DFT results

SeZn (space group P4_2/mnm) / GGA-PBEsol / lowest zone-centre optic mode frequency (negative when imaginary): 19.45 cm⁻¹ / mean clamped-ion dielectric constant: 6.909 / n_avg (long-wavelength limit, mean over directions): 2.628 / optical anisotropy Δn (ne − no): 0.008 [expt.: SeZn (F-43m): refractive index 2.4 (mean value); SeZn (zincblende, F-43m): electronic permittivity 6.2 (300 K)]
hexagonal MoTe2 / rVV10 / lowest zone-centre optic mode frequency (negative when imaginary): 22.86 cm⁻¹ / lattice thermal conductivity at room temperature, averaged over x, y and z: 13.94 W/mK / lattice thermal conductivity perpendicular to the c axis at room temperature: 19.76 W/mK / isotopically pure lattice thermal conductivity κ_pure at room temperature, averaged over x, y and z: 14.81 W/mK [expt.: thermal conductivity 19 W/(m K) (single crystal, in the basal plane, 300 K, beam-offset TDTR)]
ordered Mg0.6Zn0.4Se (space group I-4m2), under uniaxial strain of +1% in the [110] direction / r²SCAN / lowest zone-centre optic mode frequency (negative when imaginary): 50.80 cm⁻¹ / mean clamped-ion dielectric constant: 4.999 / n_avg (long-wavelength limit, mean over directions): 2.236
GeNi (space group P4/nmm), -4.5% (110) biaxial strain, out-of-plane dimension fixed / rVV10 / lowest zone-centre optic mode frequency (negative when imaginary): 110.1 cm⁻¹
Au2LaRh (space group I4/mmm) / GGA-PBEsol / lowest zone-centre optic mode frequency (negative when imaginary): 70.31 cm⁻¹
NbRuSi (space group P-6m2) / rev-vdW-DF2 / lowest zone-centre optic mode frequency (negative when imaginary): 127.7 cm⁻¹
CoCu8 (space group I4/mmm) / PET-OMat-S (machine-learned potential) / lowest zone-centre optic mode frequency (negative when imaginary): 145.9 cm⁻¹
K2CaCdSb2 (space group P-4m2) / GGA-PBEsol / lowest zone-centre optic mode frequency (negative when imaginary): 70.66 cm⁻¹